Calculated properties

With r²SCAN, we obtain for As1 Ga2 N1 (space group P3m1) an a of 3.584 Å, a c of 6.000 Å, a density ρ of 5.681 g/cc, a nearest-neighbor distance averaged over all atoms of 2.092 Å, a distance from arsenic to the closest atom in its first coordination shell of 2.334 Å and a d_max from As to its first coordination shell of 2.451 Å.

Calculations on HfZrO4 (space group Pmn21) (+3% uniaxial strain along [100]) with r²SCAN yield an a of 3.433 Å, a lattice constant b of 5.519 Å, a c of 6.442 Å, a density ρ of 9.080 g/cc, a nearest-neighbor distance averaged over all atoms of 2.121 Å and a distance from hafnium to the closest atom in its first coordination shell of 2.097 Å.

With r²SCAN, we obtain for Ga1 In4 Sb5 (space group Imm2) an a of 4.577 Å, a lattice constant b of 22.89 Å, a c of 6.469 Å, a density ρ of 5.576 g/cc and a nearest-neighbor distance averaged over all atoms of 2.767 Å.

Calculations on Nb1 Ta5 (space group Cmmm) with r²SCAN yield an a of 4.675 Å, a lattice constant b of 14.02 Å, a c of 3.301 Å, a density ρ of 15.31 g/cc and a nearest-neighbor distance averaged over all atoms of 2.848 Å.

Calculations on InGaPAs (space group P2221) with r²SCAN yield an a of 5.766 Å, a lattice constant b of 5.819 Å, a c of 5.761 Å, a density ρ of 4.990 g/cc and a nearest-neighbor distance averaged over all atoms of 2.457 Å.

With r²SCAN+rVV10, we obtain for Al3 Ga1 N3 Sb1 (space group P3m1) an a of 3.098 Å, a c of 13.91 Å, a density ρ of 4.518 g/cc and a nearest-neighbor distance averaged over all atoms of 2.007 Å.

With r²SCAN, we obtain for Nb1 Ta1 V3 (space group Cm) (P = 12 GPa) an a of 9.696 Å, a lattice constant b of 3.063 Å, a c of 6.723 Å, a density ρ of 9.839 g/cc, a nearest-neighbor distance averaged over all atoms of 2.565 Å and a distance from niobium to the closest atom in its first coordination shell of 2.605 Å.

With r²SCAN, we obtain for Ca1 Cl8 Sr1 Zn2 (space group I-4) an a of 6.425 Å, a c of 14.18 Å, a density ρ of 3.075 g/cc, a nearest-neighbor distance averaged over all atoms of 2.390 Å, a distance from calcium to the closest atom in its first coordination shell of 2.855 Å and a d_max from Ca to its first coordination shell of 2.985 Å.

With PBEsol, we obtain for Ca2 Sn1 Te3 (space group Immm) an a of 4.456 Å, a lattice constant b of 6.302 Å, a c of 13.44 Å, a density ρ of 5.119 g/cc and a nearest-neighbor distance averaged over all atoms of 3.151 Å.

Calculations on Al6 Si5 (space group R-3c) (ε_biax = -1.6% in the (0001) plane) with HSE06 yield an a of 11.10 Å, a c of 11.57 Å, a density ρ of 2.439 g/cc, a nearest-neighbor distance averaged over all atoms of 2.441 Å, a distance from silicon to the closest atom in its first coordination shell of 2.366 Å and a d_max from Si to its first coordination shell of 2.581 Å.

With HSE06, we obtain for C4 Ge1 Pb2 Si2 Sn1 (space group P1) (+0.5% [001] uniaxial strain) an a of 5.087 Å, a lattice constant b of 6.028 Å, a c of 6.216 Å, a density ρ of 7.357 g/cc, a nearest-neighbor distance averaged over all atoms of 2.051 Å and a distance from tin to the closest atom in its first coordination shell of 2.192 Å.

With r²SCAN, we obtain for Pb2SSe (space group R-3m) an a of 4.296 Å, a c of 21.04 Å, a density ρ of 7.782 g/cc and a nearest-neighbor distance averaged over all atoms of 3.019 Å.

With PBEsol, we obtain for As1 Cs1 Li2 (space group R-3m) an a of 4.463 Å, a c of 18.46 Å, a density ρ of 3.468 g/cc and a nearest-neighbor distance averaged over all atoms of 2.777 Å.

Calculations on Pb2 S2 Se1 Sn2 Te1 (space group Pm) with r²SCAN+rVV10 yield an a of 4.641 Å, a lattice constant b of 4.190 Å, a c of 11.73 Å, a density ρ of 6.713 g/cc, a nearest-neighbor distance averaged over all atoms of 2.760 Å and a lattice parameter β (conventional cell) of 90.51 deg.

Calculations on Hg4Zn3Se2Te5 (space group R3m) (+2.4% biaxial strain in the (11-20) plane) with r²SCAN yield an a of 4.479 Å, a c of 78.10 Å, a density ρ of 6.742 g/cc, a nearest-neighbor distance averaged over all atoms of 2.679 Å, a distance from tellurium to the closest atom in its first coordination shell of 2.672 Å and a d_max from Te to its first coordination shell of 2.868 Å.

Calculations on Ba2 O9 V3 (space group P2₁) (ε_biax = +1% in the (001) plane) with r²SCAN yield an a of 8.398 Å, a lattice constant b of 5.956 Å, a c of 9.325 Å, a density ρ of 4.480 g/cc, a nearest-neighbor distance averaged over all atoms of 1.835 Å and a distance from barium to the closest atom in its first coordination shell of 2.638 Å. Experiment gives Ba2 O9 V3 (P21) a = 8.117, b = 5.97, c = 9.29 Å (single crystal, single-crystal diffraction, on the paper's own axes).